Computed values

compound & space group & system & measured & theory & result \\
\hline
CdCa$_{26}$C$_{27}$Se$_{9}$ & #156 & - & - & B3LYP & calculated band-gap energy 2.35 eV \\
CuGe$_{16}$F$_{31}$ & #1 & - & - & r2SCAN+D4 & volumetric mass density 3.95 g cm⁻³; E$_{compound}$ − E$_{competing}$ phases 62 meV atom⁻¹ \\
Cd$_{7}$Ag$_{2}$S$_{8}$ & #119 & - & - & r2SCAN+rVV10 & volumetric mass density 5.00 g cm⁻³; E$_{compound}$ − E$_{competing}$ phases 55 meV atom⁻¹; atomisation energy per atom 2.98 eV atom⁻¹ \\
CuBS$_{2}$ & #26 & - & CuBS2 (I-42d): optical gap 3.61 eV (at an unstated temperature, by diffuse reflectance, on a powder) & r2SCAN+rVV10 & calculated E$_{g}$ (direct) 1.69 eV \\
Si$_{4}$P$_{2}$S$_{5}$ & #132 & - & - & r2SCAN & heat of formation -0.55 eV atom⁻¹ \\
SmVO3 & Pnma & - & SmVO3 (Pm-3m): volume 11.77 Å³/atom (diffraction) & r2SCAN+U & atomic volume 11.7 A^3/atom \\
BiAgBa$_{2}$O$_{6}$ & #225 & neutral oxygen-site vacancy, O-rich conditions & - & r2SCAN+rVV10 & ΔE$_{f}$ 0.75 eV \\
MnWSb7(BF4)7F36 & Cmm2 & (110) surface & - & r2SCAN+rVV10 & surface energy 0.12 J m⁻² \\
InCuLa$_{2}$S$_{5}$ & #36 & - & - & r2SCAN+rVV10 & heat of formation -1.69 eV atom⁻¹ \\
CeSiO4 & I41/amd & - & - & r2SCAN & G-modulus 62 GPa; tensile modulus 165 GPa \\
indium orthophosphate (InPO$_{4}$) & #141 & - & - & r2SCAN+rVV10 & net spin moment 0.00 μB per atom \\
LiAgF4 & C2/c & - & - & HSE06 & calculated E$_{g}$^SOC 3.32 eV \\
V$_{6}$Mg$_{4}$Ca$_{5}$O$_{24}$ & #70 & - & V6Mg4Ca5O24 (garnet, Ia-3d): optical gap 2.59 eV (powder, diffuse reflectance) & HSE06 & calculated band-gap energy 4.94 eV \\
CrZnF$_{7}$ & #74 & - & - & HSE06 & calculated band-gap energy 2.08 eV \\
MgSnN2 & P-4m2 & - & - & r2SCAN+rVV10 & volumetric mass density 5.15 g cm⁻³; E$_{compound}$ − E$_{competing}$ phases 29 meV atom⁻¹; atomisation energy per atom 4.24 eV atom⁻¹ \\
In$_{8}$Zn$_{6}$PbSe$_{20}$ & #82 & silver interstitial & - & r2SCAN+rVV10 & V(host + one Ag atom) − V(host) 34.7 Å3; net spin moment change of the simulation cell after inserting one silver atom 0.98 μB \\
Cu$_{29}$S$_{4}$ & #99 & - & - & a learned potential, on slabs that it relaxed and DFT didn't & area-weighted surface energy of the Wulff shape (MLIP-relaxed slabs, no DFT relaxation) 0.87 J m⁻²; area fraction of the dominant facet family in the Wulff shape (MLIP-relaxed slabs, no DFT relaxation) 52 %; flatness of the equilibrium crystal shape from slabs relaxed with a machine-learning potential rather than DFT 2.57; equilibrium crystal shape (ECS) elongation from MLFF-relaxed slabs without DFT relaxation 1; sphericity Ψ of the Wulff construction from slabs optimized with a machine-learned interatomic potential and not with DFT 0.81 \\
ordered In$_{0.5}$Ga$_{0.5}$N & #33 & (110) face & - & r2SCAN+rVV10 & surface energy 1.92 J m⁻² \\
Sn$_{8}$Ni$_{3}$ & #123 & - & - & r2SCAN & volumetric mass density 7.82 g cm⁻³; atomisation energy per atom 3.72 eV atom⁻¹; DOS at E$_{F}$ 0.34 per eV per atom \\
Pt$_{6}$Ir$_{2}$V & #162 & - & - & r2SCAN & atomic volume 14.8 A^3/atom \\
ThTl$_{2}$Te$_{3}$ & #62 & (101) face & - & r2SCAN+rVV10 & surface energy 0.26 J m⁻² \\
Mg$_{2}$Li$_{4}$SiSe$_{2}$ & #164 & - & - & r2SCAN & volumetric mass density 2.50 g cm⁻³; E$_{compound}$ − E$_{competing}$ phases 43 meV atom⁻¹; atomisation energy per atom 3.14 eV atom⁻¹ \\
NbCo$_{2}$Cs$_{3}$N$_{4}$ & #2 & - & - & r2SCAN & energy advantage of parallel spin alignment over the best alternative arrangement -60 meV per magnetic atom \\
RhTaO4 & I41md & - & - & r2SCAN+rVV10 & net spin moment 0.00 μB per atom \\